Calculated properties

Zr3Fe2Si3 (space group Cmcm) by r2SCAN => bulk elastic modulus 147 GPa
PbSnO3 (space group R-3) by HSE06+D3 => mean atomic volume 17.4 Å³ per atom; vs expt.: PbSnO3 (Fd-3m): volume 15.39 Å³/atom (diffraction)
anti-Th3P4-type La4Bi3 by hybrid HSE06, Reuss's bound at 300 K => K_R (300 K, HSE06) 49.8 GPa
Sc3Ni2Zn9 (space group Immm) by r2SCAN => volumetric mass density 6.52 g/cm^3, ΔE vs. competing phases 34 meV/atom, cohesive energy (E_coh) 2.80 eV per atom, DOS at E_F 0.65 per eV per atom
Y2Zr2N3 (space group R-3m, No. 166) by r2SCAN => largest atomic magnetic moment 0.09 μB, magnetization 0.00 T, magnitude of the spin polarization at the Fermi level 0.00 %, FM stabilisation energy against the most favourable competing order -11 meV per magnetic atom
Dy2O3 (space group P-3m1), (0001) surface by r2SCAN+rVV10 => surface energy per unit area 1.21 J m⁻²
Ni3Te4 (space group C2/m, No. 12) by r2SCAN => ΔH_f -0.19 eV per atom
ordered ZnTe0.5Se0.5 (space group P-4m2, No. 115) by r2SCAN => volumetric mass density 5.47 g/cm^3, ΔE vs. competing phases 25 meV/atom, cohesive energy (E_coh) 2.62 eV per atom